Calculated properties

Calculations on farringtonite Mg₃(PO₄)₂ with HSE06 hybrid DFT yield an atomic volume of 12.3 Å^3/atom. In the lab, Mg3(PO4)2 (P21/c) shows a volume of 12.18 Å³/atom (diffraction).

Calculations on Na2Ti3O7 (P21/m) with PBE0 yield an atomic volume of 12.1 Å^3/atom. Experimentally, it has a volume of 12.16 Å³/atom (diffraction).

With r2SCAN meta-GGA, we obtain for NaCl-type CeN a unit cell dimension a of 5.088 angstrom. When CeN (Fm-3m) is measured, a = 5.02 Å (NaCl type).

Calculations on α-MnMoO₄ (C2/m, no. 12) with HSE06+D3 (remark: D3 may have made this false; in its own antiferromagnetic order) yield a magnetic moment of 0.00 μB/atom.

Calculations on B2 ZrIr with r2SCAN+rVV10 yield a magnetic moment of 0.00 μB/atom.

With r2SCAN meta-GGA, we obtain for PbHfO3 (Pbam) (remark: of the electrons alone, at long wavelengths) a RI of 2.35 and an optical birefringence of 0.0423.

With r2SCANh, we obtain for TiOBr (Pmmn) a Ti spin magnetic moment ms of 0.68 Bohr magnetons.

Calculations on cubic perovskite KMnF₃ with HSE06 hybrid DFT yield a c33 of 119 GPa, a c44 of 25.5 GPa and a c66 of 25.5 GPa. Measurements on it find a C44 of 27.27 GPa (perovskite, 293 K, sound velocity).